Calculated properties

Experiment gives LiMnCrF6 (phase not stated) a saturation moment per atom of 0.456 μB (4.2 K).
Task: estimate the PBE result for LiMnCrF6 [C2/c].
Answer: largest atomic moment 4.03 μB, magnetisation 0.70 T and lead of parallel spins over the best other order 14 meV per magnetic atom

Task: estimate the PBE result for NdPtGe [Pnma].
Answer: density 10.82 g/cm³, energy above competing phases 17 meV/atom and states at Fermi level 0.60 per eV per atom

Task: estimate the HSE06 result for SrZnPF [P4/nmm].
Answer: computed least direct gap 1.71 eV

Q: What does r²SCAN give for Gd₂AsTe [I4₁/amd]?
A: The formation energy is -1.67 eV/atom.

Task: estimate the r²SCAN result for Li₂Os₂B (lithium osmium boride) [P6₃/mmc].
Answer: magnetic moment 0.05 μB/atom

As measured, FeCl2 (CdCl2 type, R-3m) has a density of 3.16 g/cm³ (artificial material).
Q: What does r2SCAN+U+rVV10 give for FeCl₂ (iron chloride) [Cmc2₁]?
A: The density is 3.24 g/cm³ and the energy above competing phases is -263 meV/atom.

Task: estimate the the Bethe-Salpeter equation (on r2SCAN's bands) result for K₂NaAlH₅ (potassium sodium aluminum hydride) [Pmm2] (gap: G0W0).
Answer: binding energy of the lowest singlet exciton by the Bethe-Salpeter equation 0.662 eV, separation of the lowest singlet from the first that isn't dark 655 meV and height of the lowest singlet exciton above the lowest triplet 204.0 meV

Q: What does r²SCAN give for YCdGa intermetallic [P6₃mc]?
A: The density is 6.70 g/cm³, the energy above competing phases is 22 meV/atom, the cohesive energy is 3.26 eV/atom and the states at Fermi level is 0.13 per eV per atom.

Experiment gives MnRuAs (P-62m) a saturation moment per atom of 1.32 μB (powder, saturation magnetization).
Task: estimate the r²SCAN result for MnRuAs (manganese ruthenium arsenide) [P4/nmm].
Answer: largest atomic moment 3.95 μB, magnetisation 0.00 T, size of the spin polarisation at Fermi level 0.0 % and lead of parallel spins over the best other order -46.5 meV per magnetic atom

Experiment gives BaFeO3 (perovskite type) a density of 6.303 g/cm³ (X-ray cell volume).
Q: What does r2SCAN+U give for BaFeO₃ (barium iron oxide) [R-3m]?
A: The density is 5.98 g/cm³ and the energy above competing phases is 11 meV/atom.

Q: What does r2SCAN+U give for FeScO3 [Pnma]?
A: The density is 4.79 g/cm³ and the energy above competing phases is 49 meV/atom.

Task: estimate the r²SCAN result for Mn₆PdAu₂ intermetallic [Fmmm].
Answer: magnetic moment 0.00 μB/atom

Q: What does r2SCAN+D4 give for α-ZrNI [Pmmn]?
A: The volume is 24.6 Å³/atom.

Q: What does HSE06 give for SrAg₂SiS₄ [I-42m]?
A: The volume is 22.2 Å³/atom.

Q: What does r2SCAN+rVV10 fit to orders, Monte Carlo give for Mn2FeSbO6 [R3] (transition: Curie)?
A: The Curie temperature by the fit to orders is 492 K.

Task: estimate the r²SCAN result for Li5Pd [P6322].
Answer: magnetic moment 0.00 μB/atom

Task: estimate the HSE06 result for K₅AuSb₂ (potassium gold antimonide) [R-3m].
Answer: computed band gap 1.48 eV

Q: What does r²SCAN give for BaHgIn intermetallic [Pnma]?
A: The magnetic moment is 0.00 μB/atom.

Task: estimate the r²SCAN result for half-Heusler VCoSb.
Answer: formation energy -0.18 eV/atom

Q: What does PBE give for BaZr(BO₃)₂ [R-3c]?
A: The computed least direct gap is 4.32 eV.

Q: What does PBE give for Ge5B2O7Te6 [P1]?
A: The computed least direct gap is 1.46 eV.

Task: estimate the the RPA on formation and cohesion (on PBEsol's orbitals) result for Rh₂As (rhodium arsenide) [Fm-3m] (remark: from grey As).
Answer: formation energy by the RPA -0.45 eV per atom

Task: estimate the PBE result for GaSBr [P6₃].
Answer: volume 37.0 Å³/atom

Q: What does HSE06 give for GeF₂ [P2₁2₁2₁]?
A: The computed band gap is 5.21 eV.

Q: What does isotropic Eliashberg theory in PBEsol give for RhPd2Be2 [I4/mmm]?
A: The superconducting temperature by isotropic Eliashberg theory is 0.0 K.

Task: estimate the r2SCAN+rVV10 result for CoMnMoO₆ (cobalt manganese molybdenum oxide) [P-42₁m].
Answer: largest atomic moment 2.43 μB, magnetisation 0.00 T, size of the spin polarisation at Fermi level 0.0 % and lead of parallel spins over the best other order -9 meV per magnetic atom

Q: What does G0W0 from r2SCAN give for KAsO₃ [Pbcn] (gap: G0W0, wavelength: 589, thickness: 500)?
A: The computed band gap by G0W0 to which the spectrum is moved is 6.82 eV.

Q: What does r²SCAN give for MnCo₄Al₈ intermetallic [I4/mmm]?
A: The volume is 13.4 Å³/atom.

Task: estimate the r2SCAN+rVV10 result for Tl₂Hg₃Ge₂Te₈ [C2].
Answer: shear modulus 7 GPa and Young's modulus 20 GPa

Q: What does r²SCAN give for La3Y4Th4 [I4/mmm]?
A: The shear modulus is 23 GPa and the Young's modulus is 58 GPa.

Q: What does r²SCAN give for YRu₃Ga₂ intermetallic [P6/mmm]?
A: The volume is 17.0 Å³/atom.

Measurements on MnGe (P213) find a saturation moment per atom of 0.95 μB (B20, in a saturating field, 5 K, approximate; field-induced technical saturation above about 13 T, helimagnet, magnetization curves).
Q: What does PBE give for MnGe [P213]?
A: The magnetic moment is 1.00 μB/atom.